Q: What does DD-RSH-CAM with spin-orbit coupling give for MgGaAlTe4 (I-4)?
A: The calculated band gap is 2.31 eV.

Q: What does G0W0 from r2SCAN, with spin-orbit coupling where it matters, averaged at 300 K, over all directions give for In<sub>4</sub>BaTe<sub>7</sub> (Pc) (start: r²SCAN, carriers: electrons)?
A: The mean electron mass by G0W0 is 0.333 mₑ.

Q: What does Meep, on PBEsol give for Ti2ZnIn (P4/mmm) (gap: HSE06, wavelength: 248, period: 100, width: 30, height: 150)?
A: The wire-grid extinction ratio at 248 nm is 33.8 dB and the wire-grid transmittance at 248 nm is 46 %.

Q: What does r²SCAN give for the (312) surface of Mg2HgTe3 (Imm2)?
A: The surface energy is 0.30 J/m².

Q: What does Boltzmann equation in r2SCAN give for Li<sub>2</sub>Se<sub>2</sub> (P-1)?
A: The mean width of the phonons, as a share of their frequency, at 300 K by the Boltzmann equation in r2SCAN is 5.12 %.

Task: estimate the HSE06 result for WZnO<sub>4</sub> (P2/c).
Answer: calculated least direct gap 4.44 eV and calculated band gap with spin-orbit coupling 4.41 eV

Q: What does HSE06 give for Be<sub>4</sub>CdTe<sub>5</sub> (I-4)?
A: The calculated least direct gap is 3.30 eV.

Task: estimate the r2SCAN+U result for NaCaMnO4 (Pnma).
Answer: density 3.08 g/cm³ and energy above competing phases 12 meV/atom

Task: estimate the r2SCAN+rVV10 result for Ta<sub>3</sub>CrS<sub>6</sub> (P6<sub>3</sub>22).
Answer: largest atomic moment 2.82 μB, magnetisation 0.20 T, size of the spin polarisation at Fermi level 88 % and lead of parallel spins over the best other order 21 meV per magnetic atom
When it is measured, the saturation moment per atom is 0.282 μB (single crystal, 2 K, M(H) magnetometry).

Task: estimate the Boltzmann equation in r2SCAN result for AlGa<sub>2</sub>N<sub>3</sub> (Imm2).
Answer: share of the lattice thermal conductivity that is tunnelling between modes at 300 K by the Boltzmann equation in r2SCAN 0.07 %, ratio of the best direction's lattice thermal conductivity to the worst's at 300 K by the Boltzmann equation in r2SCAN 1.31, lattice thermal conductivity in its worst direction at 300 K by the Boltzmann equation in r2SCAN 114.26 W/(m K), mean width of the phonons, as a share of their frequency, at 300 K by the Boltzmann equation in r2SCAN 0.33 % and mean lattice thermal conductivity in r2SCAN at 300 K 127.03 W/(m K)

Task: estimate the r2SCAN+U result for Fe<sub>5</sub>Bi<sub>4</sub>LaO<sub>15</sub> (P1).
Answer: density 7.98 g/cm³ and energy above competing phases 9 meV/atom
Experiment gives Bi0.8La0.2FeO3 (alloy) a density of 8.06 g/cm³ (ceramic, X-ray density, nominal composition, minor impurity phases present, X-ray diffraction).

Q: What does r²SCAN give for Fe7Rh (Im-3m)?
A: The net moment is 2.51 μB per atom.

Q: What does r²SCAN give for Sr2NiNbO6 (I4/m)?
A: The energy of formation is -2.69 eV per atom.

Q: What does r²SCAN give for Al<sub>2</sub>Co<sub>3</sub>Si (103) (P4/mmm)?
A: The work function is 4.84 eV.

Task: estimate the PBEsol result for γ-Nb<sub>4</sub>N<sub>3</sub>.
Answer: density 8.41 g/cm³, energy above competing phases 48 meV/atom and states at Fermi level 0.40 per eV per atom
Experimentally, NbN0.75 (alloy, tetragonal, I4/mmm) has a density of 8.32 g/cm³ (300 K, 42.9 at.% N).

Q: What does Boltzmann equation in r2SCAN, with Y's mass set to 23 give for GaYTeO<sub>6</sub> (P-31c) (temperature: 300, mass of: Y, mass: 23.0)?
A: The mean lattice thermal conductivity at 300 K by the Boltzmann equation in r2SCAN, with one element's mass changed is 12.41 W/(m K), the lattice thermal conductivity in its best direction at 300 K by the Boltzmann equation in r2SCAN, with one element's mass changed is 13.78 W/(m K), the lattice thermal conductivity in its worst direction at 300 K by the Boltzmann equation in r2SCAN, with one element's mass changed is 9.69 W/(m K), the ratio of the best direction's lattice thermal conductivity to the worst's at 300 K by the Boltzmann equation in r2SCAN, with one element's mass changed is 1.42, the mean lattice thermal conductivity with one isotope of each element at 300 K by the Boltzmann equation in r2SCAN, with one element's mass changed is 12.56 W/(m K) and the mean width of the phonons, as a share of their frequency, at 300 K by the Boltzmann equation in r2SCAN, with one element's mass changed is 1.34 %.

Task: estimate the r²SCAN result for Al<sub>2</sub>RaO<sub>4</sub> (P6<sub>3</sub>22).
Answer: shear modulus 48 GPa and Young's modulus 124 GPa

Task: estimate the PBEsol with the coupling to phonons result for Cd<sub>3</sub>Tb (P6<sub>3</sub>/mmc).
Answer: Sommerfeld coefficient γ 6.74 mJ/(mol K²)

Task: estimate the r2SCANh result for Ruddlesden–Popper Sn<sub>2</sub>Ba<sub>3</sub>O<sub>7</sub> (remark: without LO-TO splitting).
Answer: top optical phonon 671 cm⁻¹

Task: estimate the r2SCAN+rVV10 result for Sn<sub>2</sub>Li<sub>2</sub>S<sub>3</sub> (C2/m).
Answer: shear modulus 21 GPa and Young's modulus 52 GPa

Task: estimate the r2SCAN+U result for VGaO<sub>3</sub> (P6<sub>3</sub>/mmc) (remark: the magnetic order is undecided).
Answer: net moment 0.40 μB per atom

Q: What does r²SCAN give for the (010) surface of Hf3Ni2Si3 (Cmcm) (no spin)?
A: The work function is 3.48 eV.

Task: estimate the HSE06 result for HgSnB<sub>2</sub>O<sub>6</sub> (R-3).
Answer: lattice thermal conductivity along a at 300 K by the Boltzmann equation in HSE06 6.89 W/(m K), lattice thermal conductivity along b at 300 K by the Boltzmann equation in HSE06 6.89 W/(m K), lattice thermal conductivity along c at 300 K by the Boltzmann equation in HSE06 3.90 W/(m K), free path beyond which half of the heat is carried at 300 K by the Boltzmann equation in HSE06 18.7 nm, mean lattice thermal conductivity with one isotope of each element at 300 K by the Boltzmann equation in HSE06 5.99 W/(m K) and share of the heat-carrying phonons' scattering that is by four-phonon collisions at 300 K by the Boltzmann equation in HSE06 9.7 %

Task: estimate the r²SCAN result for InAsO<sub>3</sub> (Pnma).
Answer: density 6.30 g/cm³, energy above competing phases 43 meV/atom and cohesive energy 4.27 eV/atom